Simulation summary

## W$_4$SSe$_7$ (space group Pm, monoclinic), under biaxial strain of +0.5% in the (001) plane
GFN1-xTB (tight binding) results
cell volume per atom: 18.8 A^3/atom

## Nb$_3$Mo$_3$Co$_7$ (space group R3m, rhombohedral), -1% uniaxial strain parallel to [0001]
PBE results
cell volume per atom: 13.1 A^3/atom

## BaAlBO$_3$F$_2$ (space group P$\bar{6}$2c, hexagonal), +0.75% uniaxial strain parallel to [0001]
PBEsol results
cell volume per atom: 12.0 A^3/atom
measured: unstrained BaAlBO3F2 (P63/m): volume 12.12 Å³/atom (diffraction)

## NbNiAl$_2$ (space group I$\bar{4}$m2, tetragonal), under biaxial strain of -1.5% in the (001) plane
PBEsol results
cell volume per atom: 14.2 A^3/atom

## SiGe (space group P$\bar{6}$m2, hexagonal), under biaxial strain of +1.6% in the (0001) plane
Tersoff (force field) results
cell volume per atom: 21.8 A^3/atom

## ScIn2GaO6 (space group R3)
vdW-DF results
cell volume per atom: 12.7 A^3/atom

## ScV$_2$N$_2$Br (space group P$\bar{6}$m2, hexagonal), +4.5% uniaxial strain parallel to [1$\bar{1}$00]
PET-OMat-S (machine-learned potential) results
cell volume per atom: 13.7 A^3/atom

## Pb$_4$SnS$_5$ (space group I4/mmm, tetragonal)
PET-MAD-S 1.6 (machine-learned potential) results
cell volume per atom: 26.4 A^3/atom

## DyCoHg$_3$ (space group Pm$\bar{3}$m, cubic)
PBE results
cell volume per atom: 21.3 A^3/atom

## TaNbN$_2$ (space group P3m1, trigonal)
PBE results
cell volume per atom: 13.2 A^3/atom

## CSi9 (space group R3m)
PBE results
cell volume per atom: 18.5 A^3/atom

## W$_6$C$_5$ (space group C2/m, monoclinic)
PET-OMat-S (machine-learned potential) results
cell volume per atom: 11.0 A^3/atom

## Bi3As5O12 (space group P1)
LDA results
cell volume per atom: 15.2 A^3/atom

## CaZn$_2$O$_3$ (space group R3, rhombohedral), at p = 5 GPa
CHGNet 0.3.0 (machine-learned potential) results
cell volume per atom: 13.4 A^3/atom

## HfTi$_3$N$_4$ (space group Cmmm, orthorhombic)
SevenNet-0 (machine-learned potential) results
cell volume per atom: 10.2 A^3/atom

## PtInAl (space group F$\bar{4}$3m, cubic)
PBE results
cell volume per atom: 20.1 A^3/atom

## KYNiO$_3$ (space group Imm2, orthorhombic)
PBEsol results
cell volume per atom: 12.7 A^3/atom

## ScPb$_2$TaSe$_6$ (space group Fm$\bar{3}$m, cubic)
SevenNet-l3i5 (machine-learned potential) results
cell volume per atom: 27.5 A^3/atom

## GaAlSb$_2$ (space group Cm, monoclinic)
PET-OMAD-S (machine-learned potential) results
cell volume per atom: 22.8 A^3/atom

## PbRuO4 (space group P-421m), -1% biaxial strain in the (100) plane
MACE-MPA-0 (machine-learned potential) results
cell volume per atom: 12.9 A^3/atom

## spinel Y$_2$CdS$_4$, under biaxial strain of +1% in the (001) plane
PBEsol results
cell volume per atom: 24.8 A^3/atom

## ZrNi2 (space group Fd-3m), at 1.5 GPa
PBEsol results
cell volume per atom: 13.4 A^3/atom
measured: ZrNi2 (Fd-3m) at ambient pressure: volume 13.78 Å³/atom (diffraction)

## BaPd$_2$As$_2$ (space group P4/mmm, tetragonal)
PBEsol results
cell volume per atom: 21.1 A^3/atom

## Na$_3$TaS$_4$ (sodium tetrathiotantalate) (space group I$\bar{4}$3m, cubic)
PBEsol results
cell volume per atom: 22.2 A^3/atom